Simulation summary

monoclinic Sc5Si2 in C2/m, monoclinic by r2SCAN meta-GGA => V/N 22 Å³/atom
triclinic HgSiI2F6 in P-1, triclinic by r2SCAN meta-GGA => V/N 18 Å³/atom
monoclinic Al3CdSb5 in P2/c, monoclinic by r2SCAN+rVV10 => V/N 31 Å³/atom
monoclinic Cu3BaSbO5 in C2/m, monoclinic by r2SCAN meta-GGA => V/N 15 Å³/atom
monoclinic Ag2CuHf in P21/m, monoclinic by r2SCAN meta-GGA => V/N 17 Å³/atom
orthorhombic Fe2LuSiC in Cmcm, orthorhombic by r2SCAN meta-GGA => V/N 13 Å³/atom
tetragonal LiBe4H21B4 in I4, tetragonal by r2SCAN meta-GGA => V/N 10 Å³/atom
rhombohedral Ga2Rh4Mn3Zr in R-3m, rhombohedral by r2SCAN meta-GGA => V/N 15 Å³/atom
Ti2RuO6 in P-421m, no spin by r2SCAN meta-GGA => V/N 10 Å³/atom
tetragonal BiMg2I in I-42d, tetragonal by r2SCAN+rVV10 => V/N 37 Å³/atom
NbO-type WN by r2SCAN meta-GGA => V/N 11 Å³/atom; vs experimental value: WN (P-6m2): volume = 10.23 Å³/atom (diffraction)
orthorhombic Ga2Zn2O5 in Pmc21, orthorhombic by r2SCAN meta-GGA => V/N 11 Å³/atom